First-principles data

formula & symmetry & theory & remark & result & expt. \\
\hline
MnGaPa2O8 & C2/m & HSE06 & - & calculated minimum direct band gap 3.53 eV; calculated band gap with SOC 3.33 eV & - \\
C6H12O & Pc & HSE06 & - & calculated minimum direct band gap 7.23 eV; calculated band gap with SOC 7.16 eV & - \\
ZnSeO3 & P21/c & HSE06 & - & calculated minimum direct band gap 5.42 eV; calculated band gap with SOC 5.30 eV & - \\
Zn3CrN4 & Pmn21 & HSE06 & - & calculated minimum direct band gap 2.56 eV; calculated band gap with SOC 2.12 eV & - \\
Ru2O3F3 & R-3 & HSE06 & - & calculated minimum direct band gap 1.33 eV & - \\
B1 calcium monoselenide & - & GW (G0W0@r²SCAN) & - & calculated minimum direct band gap 5.02 eV; renormalisation factor Z at the valence-band maximum 0.79; QP weight at the CBM 0.81; calculated band gap with SOC 3.87 eV; calculated smallest same-k valence-to-conduction gap with SOC 4.91 eV & smallest direct gap 4.9 eV, band gap 3.85 eV \\
In2SiF6 & P-3m1 & HSE06 & - & calculated minimum direct band gap 4.94 eV; calculated band gap with SOC 4.79 eV & - \\
ScBe3As3 & R-3 & HSE06 & - & calculated minimum direct band gap 1.18 eV; calculated band gap with SOC 0.38 eV; calculated smallest same-k valence-to-conduction gap with SOC 1.06 eV & - \\
C5H7N3S & P21/c & HSE06 & - & calculated minimum direct band gap 4.94 eV; calculated band gap with SOC 4.94 eV & - \\
Rb4PuF10 & P4/m & HSE06 & - & calculated minimum direct band gap 3.78 eV & - \\
CsCuInP6O18 & P-1 & HSE06 & - & calculated minimum direct band gap 4.53 eV & - \\
NaMnScTe3 & Cmcm & HSE06 & - & calculated minimum direct band gap 1.83 eV; calculated band gap with SOC 1.62 eV & - \\
Tl2CrF6 & P-3m1 & HSE06 & - & calculated minimum direct band gap 2.41 eV; calculated band gap with SOC 2.38 eV & - \\
Cs3ClF2 & P-3m1 & HSE06 & - & calculated minimum direct band gap 6.39 eV; calculated band gap with SOC 6.35 eV & - \\
Li2SrSnO4 & I-42m & HSE06 & - & calculated minimum direct band gap 4.52 eV; calculated band gap with SOC 4.50 eV; calculated smallest same-k valence-to-conduction gap with SOC 4.50 eV & - \\
LaAt2Br & Cmcm & r²SCAN+rVV10 & - & calculated minimum direct band gap 2.44 eV; calculated band gap with SOC 1.75 eV; calculated smallest same-k valence-to-conduction gap with SOC 1.87 eV & - \\
KTe3O6F & R-3 & HSE06 & - & calculated minimum direct band gap 4.49 eV; calculated band gap with SOC 4.42 eV; calculated smallest same-k valence-to-conduction gap with SOC 4.45 eV & - \\
CoCrSbO6 & P42nm & HSE06 & - & calculated minimum direct band gap 2.29 eV; calculated band gap with SOC 2.21 eV & - \\
BiCrAsO6 & C2 & HSE06 & - & calculated minimum direct band gap 1.84 eV; calculated band gap with SOC 1.72 eV & - \\
RbPmTe4 & P4/nbm & HSE06 & 4f levels left out & calculated minimum direct band gap 1.56 eV; calculated band gap with SOC 0.71 eV; calculated smallest same-k valence-to-conduction gap with SOC 1.50 eV & - \\
SrNpBr6 & C2/m & HSE06 & - & calculated minimum direct band gap 2.96 eV & - \\
Cs3TeF & Pm-3m & HSE06 & - & calculated minimum direct band gap 3.16 eV; calculated band gap with SOC 2.92 eV; calculated smallest same-k valence-to-conduction gap with SOC 2.92 eV & - \\
RbScO2 & R-3m & HSE06 & - & calculated minimum direct band gap 5.32 eV; calculated band gap with SOC 4.91 eV & - \\
RbLiSm2S4 & Cmcm & HSE06 & 4f levels left out & calculated minimum direct band gap 2.72 eV & - \\